Task: estimate the GGA-PBEsol result for BaMgSiSn2 (I-4m2).
Answer: atomic volume 27.7 Å^3/atom

Q: What does HISS give for Ge7C (Amm2)?
A: The atomic volume is 19.5 Å^3/atom.

Q: What does r2SCAN+SOC give for Zr2Sn (I4/mcm)?
A: The atomic volume is 22.9 Å^3/atom.

Task: estimate the optB88-vdW result for Sn2HfS3Se3 (P3m1, trigonal).
Answer: atomic volume 24.9 Å^3/atom

Q: What does GGA-PBEsol give for LuY2K3Te6 (C2/m, monoclinic)?
A: The atomic volume is 33.9 Å^3/atom.

Task: estimate the r²SCAN result for Ga5PAs4 (I-4, tetragonal).
Answer: atomic volume 22.2 Å^3/atom

Task: estimate the GGA-PBEsol result for SbRh3 (Pm-3m).
Answer: atomic volume 14.9 Å^3/atom

Task: estimate the PET-OMAD-S (machine-learned potential) result for Sn3RuLa (I4mm, tetragonal).
Answer: atomic volume 24.5 Å^3/atom
In experiments on Sn3RuLa (Pm-3n), the volume is 23.34 Å³/atom (diffraction).

Q: What does PET-MAD-S 1.6+D3(BJ) (machine-learned potential) give for AgFr2AsCl6 (Fm-3m, cubic) ((001) biaxial strain, ε = +2.4%)?
A: The atomic volume is 28.7 Å^3/atom.

Task: estimate the HSE06 result for W3Ta (Cmcm, orthorhombic).
Answer: atomic volume 16.2 Å^3/atom

Task: estimate the GGA-PBEsol result for La6IrO12 (R-3) (+2.4% uniaxial strain along [0001]).
Answer: atomic volume 15.8 Å^3/atom

Task: estimate the GGA-PBEsol result for Al2Ru (I4/mmm, tetragonal) (uniaxial [110] strain of -2.25%).
Answer: atomic volume 13.5 Å^3/atom

Task: estimate the GGA-PBEsol result for L12 SnPd3.
Answer: atomic volume 15.7 Å^3/atom
Experimentally, it has a volume of 15.71 Å³/atom (diffraction).

Task: estimate the GGA-PBEsol result for SnCa6O8 (Fm-3m, cubic).
Answer: atomic volume 14.3 Å^3/atom

Q: What does HSE06 give for In3Al2P2Sb3 (R3m) (-1.5% uniaxial strain along [1-100])?
A: The atomic volume is 28.6 Å^3/atom.

Q: What does r²SCAN give for Zr2GeC (R3m)?
A: The atomic volume is 16.6 Å^3/atom.

Task: estimate the rev-vdW-DF2 result for Ge2C3 (C2/m).
Answer: atomic volume 11.2 Å^3/atom

Q: What does GGA-PBEsol give for Al3Ca4LiN6 (Im-3m, cubic)?
A: The atomic volume is 15.5 Å^3/atom.

Task: estimate the r²SCAN result for CuSrGe3 (I4mm, tetragonal).
Answer: atomic volume 19.9 Å^3/atom

Q: What does LDA give for Au4BP (P4/mmm)?
A: The atomic volume is 16.0 Å^3/atom.

Task: estimate the r2SCAN+SOC result for Cu2Ga2STe3 (C2) (+2% biaxial strain in the (001) plane).
Answer: atomic volume 25.5 Å^3/atom

Task: estimate the PBEsol+U result for InVF3 (Pm-3m, cubic) ((111) biaxial strain, ε = -2%).
Answer: atomic volume 14.3 Å^3/atom

Q: What does LDA give for Zn2CdTe3 (Cc, monoclinic) ((001) biaxial strain, ε = -1.5%)?
A: The atomic volume is 28.9 Å^3/atom.

Task: estimate the MACE-MPA-0 (machine-learned potential) result for Zr4AgGa (I422) (-0.8% uniaxial strain along [100]).
Answer: atomic volume 21.2 Å^3/atom

Task: estimate the r²SCAN result for Ti4SiN3 (R-3m, rhombohedral).
Answer: atomic volume 11.0 Å^3/atom

Q: What does SevenNet-0 (machine-learned potential) give for BaAl2O4 (P6322)?
A: The atomic volume is 15.4 Å^3/atom.
Experiment gives it a volume of 14.82 Å³/atom (diffraction).

Q: What does r²SCAN give for HgSnN2 (I-42d)?
A: The atomic volume is 16.1 Å^3/atom.

Q: What does PET-OMAD-S (machine-learned potential) give for Pt2Ti2GeC (R3m, rhombohedral)?
A: The atomic volume is 15.7 Å^3/atom.

Task: estimate the HSE06+D3 result for solid hydrogen peroxide (HO) (P4_12_12, tetragonal) ((110) biaxial strain, ε = +1.6%).
Answer: atomic volume 7.9 Å^3/atom
Experimentally, unstrained HO (P41212) has a volume of 8.24 Å³/atom (diffraction).

Task: estimate the PET-OMAD-S (machine-learned potential) result for Sn2InPtBa (Imm2, orthorhombic) ((001) biaxial strain, ε = +1.6%).
Answer: atomic volume 26.7 Å^3/atom

Q: What does r2SCAN+rVV10 give for Hf8Co2MgAg (I4/mmm)?
A: The atomic volume is 19.3 Å^3/atom.

Q: What does OFR2 give for MoNaCl6 (R-3, rhombohedral)?
A: The atomic volume is 23.9 Å^3/atom.